We ran PBE on TaNbGa6 [C2/m] and found that its average volume per atom is 16.1 Å³ per atom.
We ran PET-MAD-S 1.6 (machine-learned potential) on β-tantalum heminitride and found that its average volume per atom is 13.3 Å³ per atom.
When the (11-20) facet of Si3CGe2 [P3m1, no. 156] (film thickness 3.6 Å) is calculated with PBE, the E_vac − E_CBM is 4.35 eV.
When the (11-20) surface of δ-WN [P-6m2] (8.5 Å film) is calculated with r2SCAN, the workfunction is 4.54 eV. Experimentally, WN (phase not stated) has a work function of 5 eV (capacitor top electrode material).
When substitutional boron in diamond (carbon) (on 1 of 54 sublattice sites) is calculated with PET-MAD-S 1.6+D3(BJ) (machine-learned potential), the substitutional energy is 0.74 eV.
When a sheet of SnGeSe4 [P2/m] (4 layers) is calculated with PBE+D3(BJ), the E_vac − E_VBM is 5.68 eV.
When the (001) facet of pyrite-type palladium diselenide (film thickness 6.2 Å) is calculated with r2SCAN, the E_vac − E_CBM is 5.24 eV. Experiment gives PdSe2 (Pbca) an electron affinity of 4.35 eV (nanostructure, 10.5 nm thick nanosheet).
When a neutral sulfur-site vacancy (next to 3 W) in WSnS2Se2 [P3m1, no. 156] (24-atom host supercell) is calculated with rev-vdW-DF2, the mean radial displacement of the defect's first coordination shell (positive outward) is -0.007 angstrom and the largest host-atom relaxation distance is 0.178 angstrom.
We ran GLLB-SC on an isolated sheet of W2SSe3 [C2/m, no. 12] (layer count 1) and found that its harmonic mean of the directional hole effective masses is 0.420 mₑ.
When HgZnSeTe [R3m, no. 160] is calculated with PET-MAD-S 1.6+D3(BJ) (machine-learned potential), the stiffness matrix element C44 is 16.45 GPa, the Poisson's ratio (Hill) is 0.339, the longitudinal sound velocity v_l (polycrystalline) is 3.200 km s⁻¹, the polycrystalline transverse sound velocity is 1.581 km s⁻¹ and the Debye temperature Θ_D from the average sound velocity is 173.2 K.
When the (010) surface of PdAuIn4Sb4 [C222] (5.9 Å film) is calculated with PBEsol (remark: doubtful), the mean density of states in a window of roughly ±0.2 eV centred on E_F is 0.576 states/eV per atom.
When the (010) surface of Sr3Ca2O5 [C2/m] (5.2 Å film) is calculated with LDA, the E_vac − E_VBM is 3.39 eV.
We ran HSE06@PBE on an isolated sheet of indium gallium selenide InGa3Se4 [Cm, no. 8] (2-layer slab) (remark: doubtful) and found that its E_vac − E_VBM is 5.84 eV.
When Sb substituting for Te (site 1 of 4) in Cd5SeTe4 [R3m] (25% Sb) is calculated with r2SCAN (remark: doubtful), the M_tot per cell is 0.173 μB and the largest local spin magnetic moment μ_spin is 0.057 μB.
When the (100) surface of Co3Ag [I4/mmm] (5.5 Å film) is calculated with PBE, the net magnetization is 1.35 Bohr magnetons per atom.
When the (001) facet of WMo intermetallic [Imma, no. 74] (film thickness 4.5 Å) is calculated with PBE, the E_surf is 2.87 J/m².
When the (11-20) facet of GaAl2PAs2 [P3m1, no. 156] (film thickness 5.9 Å) is calculated with PBEsol, the E_surf is 0.87 J/m².
We ran PBEsol on the tantalum niobium oxide Ta3NbO10 [Amm2, no. 38] and found that its calculated largest eigenvalue gap in the neighborhood of the Fermi level is 2.714 eV and its calculated energy gap between occupied and unoccupied states is 2.714 eV.
We ran PBEsol on VPtNi [Imm2] and found that its mean density of states in a window of roughly ±0.2 eV centred on E_F is 0.832 states/eV per atom and its Fermi velocity averaged over the Fermi surface is 3.480 10⁵ m/s.
We ran PET-OMAD-S (machine-learned potential) on Sb2PS2 [C2/m, no. 12] and found that its average volume per atom is 22.3 Å³ per atom.
When a neutral selenium-on-sulfur antisite defect (site 3 of 3) in Zr2S3Se [P3m1, no. 156] (24-atom supercell, referenced to the pure elements) is calculated with LDA (remark: doubtful: it includes the strain energy of another functional's geometry), the formation energy E_f is 0.60 eV.
We ran SevenNet-l3i5 (machine-learned potential) on Ni2GeSi [P21/m, no. 11] (remark: without LO-TO splitting) and found that its highest-frequency Γ mode without LO–TO splitting is 359 cm-1.
When Bi2SbGaTe6 [Cm, no. 8] is calculated with rev-vdW-DF2, the average volume per atom is 32.6 Å³ per atom.
We ran MACE-MPA-0 (machine-learned potential) on Ruddlesden-Popper Ba2ZrO4 [I4/mmm] and found that its average volume per atom is 17.6 Å³ per atom. Experimentally, it has a volume of 17.16 Å³/atom (diffraction).
When the (11-20) facet of magnesium silicon nitride [R3m, no. 160] (film thickness 7.7 Å) is calculated with PBE, the mean nearest-neighbor separation is 1.778 angstrom, the slab thickness between the outermost nuclei is 6.792 angstrom and the minimum nearest-neighbour distance is 1.633 angstrom.
We ran MACE-MPA-0 (machine-learned potential) on PdNi3GeSi [P21/m, no. 11] and found that its formation energy per atom is -0.43 eV per atom.
We ran r2SCAN on Heusler TiRu2Al and found that its a is 6.057 angstrom.
When the (11-20) facet of MgCu3 intermetallic [R-3m, no. 166] (film thickness 5.4 Å) is calculated with EAM (force field), the E_surf is 0.99 J/m².
We ran PBE on Cs3CuAu2Zr3N6 [C222, no. 21] and found that its average volume per atom is 21.9 Å³ per atom.
We ran PBEsol on the (110) facet of tungsten molybdenum silicide WMoSi4 [Imma, no. 74] (film thickness 5.9 Å) and found that its workfunction is 4.91 eV.
When the (11-20) facet of VGe2Sb [R3m, no. 160] (film thickness 3.6 Å) is calculated with PBEsol, the E_vac − E_CBM is 4.49 eV.
We ran r2SCAN on the lithium aluminum silicide LiAlSi [P4/nmm, no. 129] and found that its mean density of states in a window of roughly ±0.4 eV centred on E_F is 0.118 states/eV per atom.